Calculated properties

formula	symmetry	case	experimental value	functional	result
chalcopyrite cadmium tin diphosphide	I-42d, no. 122	Co atom occupying a Cd lattice site, site fraction 1/8	undoped CdSnP2 (I-42d): band gap = 1.17 eV	r²SCAN	calculated maximum bandgap in the neighbourhood of the Fermi energy 0.559 eV; calculated HOMO-LUMO gap 0.559 eV
LiMgInO3	Imm2, no. 44	S atom occupying an O lattice site (site 3 of 3), site fraction 1/15	-	PBEsol	calculated maximum bandgap in the neighbourhood of the Fermi energy 2.127 eV; calculated HOMO-LUMO gap 2.127 eV
Nb2Cr3Mo	R-3m, no. 166	-	-	PBEsol	cell volume per atom 14.3 A^3/atom
Ta8V3Mo	I4mm, no. 107	-	-	PBEsol	mean density of states in a window of roughly ±0.4 eV centred on EF 1.333 states/eV per atom; VRH shear modulus G 63.43 GPa; VRH Young's modulus 172.7 GPa; highest phonon frequency at q = 0 for the cell used in the calculation 235.2 cm^-1; excess enthalpy over a mechanical mixture of P4/mmm Ta2Mo and P4/mmm Ta2V 0.684 meV/atom; νH 0.361